Ag1 F1 Sr1 Te1 [P4/nmm, #129] by GGA-PBEsol -> formation energy -1.95 eV per atom
Ge11 Pb1 [C222, #21] by GFN1-xTB (tight binding) -> bulk modulus 66 GPa
As4 S1 Sc6 Te1 [C2/m, #12], -2% [001] uniaxial strain by r²SCAN -> longest distance from As to its first shell of neighbours 2.744 Å, mean transverse strain 0.506 %
Al2 Ru1 [I4/mmm, #139] by r²SCAN -> computed band gap 0.00 eV [measured: Al2 Ru1 (Fddd): band gap 0.3 eV (polycrystal, 95% dense, Arrhenius fit of resistivity above 500 K)]
Ba1 Cd1 P2 Sr1 [Cmc2₁, #36] by DFT-LDA -> formation energy -1.04 eV per atom
Hf1 Mo1 Pt1 S6 [P3m1, #156] by r²SCAN+rVV10 -> density of states within about 0.2 eV of the Fermi level 0.165 states/eV per atom
chalcopyrite CuAlS₂, +1% (001) biaxial strain, out-of-plane dimension fixed by r²SCAN -> hole mass (harmonic mean over directions) 0.901 m_e, energy relative to the unstrained cell 1.920 meV/atom, mean in-plane stress, positive in tension 1.808 GPa [measured: unstrained CuAlS2 (I-42d): hole mass 1.1 m_e (single crystal, heavy holes, topmost valence band V1, from exciton translation mass 1.0-1.3, exciton reflectivity analysis)]
Ga6AlN6Sb [R3m] by PET-MAD-S 1.6 (machine-learned potential) -> shear modulus (Hill average) 47.71 GPa, Young's modulus (Hill average) 125.7 GPa, elastic constant C11 273.2 GPa, elastic constant C12 102.6 GPa, elastic constant C13 25.08 GPa, elastic constant C33 209.2 GPa
rock-salt InSb, at 1 GPa by WC -> volume 27.4 Å³ per atom [measured: InSb (F-43m) at ambient pressure: volume 33.85 Å³/atom (diffraction)]
PuCo2 [Fd-3m] by r²SCAN (remark: doubtful: the cell is unstable against strain in DFT) -> shear modulus (Hill average) 32.96 GPa, Young's modulus (Hill average) 91.47 GPa, elastic constant C11 169.2 GPa, elastic constant C12 118.5 GPa, elastic constant C44 39.27 GPa, Poisson's ratio (Hill average) 0.387
C₁₆H₄Cl₄Bi₄ [P1̄, #2] by DFT-LDA (remark: doubtful: it includes the strain energy of another functional's geometry) -> formation energy 0.40 eV per atom
CrCo7 [P-6m2] by MEAM (force field) (remark: without LO-TO splitting) -> highest zone-center phonon frequency 260 cm⁻¹
Co1 Nb2 [P3̄m1, #164] by GGA-PBEsol -> lattice constant a 4.398 Å, lattice constant c 5.381 Å, density 9.017 g/cm³, mean distance to the nearest neighbour 2.643 Å, shortest distance from Nb to its first shell of neighbours 2.621 Å, longest distance from Nb to its first shell of neighbours 3.163 Å
LiNbO3-type LiTaO₃, [0001], [112̄0] shear strain component = +1.12% by SOGGA -> mean electron effective mass 0.93 electron masses
Ti10TaNb [C2/m], +1.2% biaxial strain in the (001) plane by GGA-PBEsol -> volume 16.9 Å³ per atom
PdCN2 [P63/mmc] by PBEsol+DMFT -> largest lasting moment of a d shell in the paramagnet 0.166 μB, largest instantaneous moment of a d shell 1.061 μB, mass enhancement of the quasiparticles 1.242
K2ZrTiO6 [Cm], -0.8% uniaxial strain along [100] by DFT-LDA -> computed smallest direct gap 2.408 eV
B1 Ga1 P2 [P3m1, #156] by r²SCAN -> volume 15.8 Å³ per atom
La8 O8 S1 Te3 [P4/mmm, #123] by HSE -> computed band gap 2.92 eV
As4 Ba1 O16 Sr1 Zr2 [C2/m, #12], [010], [001] shear strain component = +1.2% by GGA-PBEsol (remark: doubtful: the differences between the cells may be largely numerical noise or rounding) -> hole mass (harmonic mean over directions) 3.926 m_e
Cd2Sn3O8 [C2/m] by GGA-PBEsol (remark: doubtful) -> hole mass (harmonic mean over directions) 2.621 m_e
6H-SiC [P6₃mc, #186], [11̄00], [112̄0] shear strain component = +2.25% by r²SCAN -> onset of strong absorption (10 per μm) 5.037 eV, reflectance at 589 nm 20.45 %, refractive index at 589 nm 2.651, extinction coefficient at 589 nm 0.000, refractive index at 193 nm 3.972, extinction coefficient at 193 nm 1.252 [measured: unstrained SiC (6H, P63mc): refractive index 2.6 (visible range)]
Cl2 In3 Nb1 P2 [Fmm2, #42] by r²SCAN+rVV10 -> density 4.835 g/cm³, mean distance to the nearest neighbour 2.542 Å, lattice constant a 11.22 Å, lattice constant b 11.22 Å, lattice constant c 6.225 Å, mean distance from the In site to its first shell of neighbours 2.928 Å
O8 V2 Zn3 [R3̄m, #166], +2% (0001) biaxial strain, out-of-plane dimension fixed by DFT-LDA -> computed band gap 2.81 eV [measured: unstrained O8 V2 Zn3 (Cmce): band gap 2.96 eV (powder, UV-vis absorption edge with integrating sphere)]
Hf1 In1 Ti3 Zr3 [P3m1, #156] by GGA-PBEsol -> formation energy -0.04 eV per atom
Cu2 Na1 S4 V1 [P4̄2m, #111], ε = +2.4% along [110], all other strain components zero by HSE -> computed band gap 1.97 eV
Hf3 N6 W1 [Cmc2₁, #36] by GGA-PBEsol -> volume 11.9 Å³ per atom
Fe1 Ga1 Ni2 [P4/mmm, #123], at 5 GPa by rVV10 -> volume 11.7 Å³ per atom
Al2 Lu1 O6 Y1 [P4/mmm, #123] by r²SCAN -> volume 9.9 Å³ per atom
Ir2 Pd1 Pt1 [P4/mmm, #123], using the Ir₂PtNi cell parameters by r²SCAN+rVV10 -> density of states within about 0.2 eV of the Fermi level 0.974 states/eV per atom, mean Fermi velocity 4.642 10⁵ m/s
Fe2 Ge3 Nb2 Sc2 Si1 [Cm, #8], (100)-plane biaxial strain: +1.5% by PBEsol+SOC -> density of states within about 0.2 eV of the Fermi level 0.723 states/eV per atom
As1 Ga4 N2 Sb1 [Pmm2, #25] by PET-OMAD-S (machine-learned potential) -> lowest optical phonon at the zone centre (negative if imaginary) -50.93 cm⁻¹